According to DFT-r2SCAN, tetragonal Pd2HgZn (space group P4/mmm, #123) has an average volume per atom of 16 Å^3/atom.
According to DFT-r2SCAN, rhombohedral TiMoH4 (space group R-3m, #166) has an average volume per atom of 7 Å^3/atom.
At the DFT-r2SCAN level, Li3RhAl2 (space group P3m1) shows an average volume per atom of 14 Å^3/atom.
At the r2SCAN+rVV10 level, orthorhombic Cs2PtSn2 (space group Cmmm, #65) shows an average volume per atom of 39 Å^3/atom.
According to DFT-r2SCAN, orthorhombic MgBe4S5 (space group Cmc21, #36) has an average volume per atom of 16 Å^3/atom.
At the r2SCAN+rVV10 level, monoclinic RbNaTiO3 (space group C2/c, #15) shows an average volume per atom of 15 Å^3/atom.
At the DFT-r2SCAN level, cubic Co3NiN (space group Pm-3m, #221) shows an average volume per atom of 10 Å^3/atom.
At the r2SCAN+D3 level, BaIrN (space group P4/mmm) shows an average volume per atom of 21 Å^3/atom.
At the DFT-r2SCAN level, trigonal Sc2GaF9 (space group P-3m1, #164) shows an average volume per atom of 15 Å^3/atom.
At the DFT-r2SCAN level, cubic YbGa (space group Pm-3m, #221) shows an average volume per atom of 23 Å^3/atom. As measured, YbGa (P4/mmm) has a volume of 22.97 Å³/atom (diffraction).
According to DFT-r2SCAN, trigonal ZrGe2O6 (space group P-31m, #162) has an average volume per atom of 10 Å^3/atom.
At the r2SCAN+rVV10 level, tetragonal NaSrBiI2 (space group P4/nmm, #129) shows an average volume per atom of 35 Å^3/atom.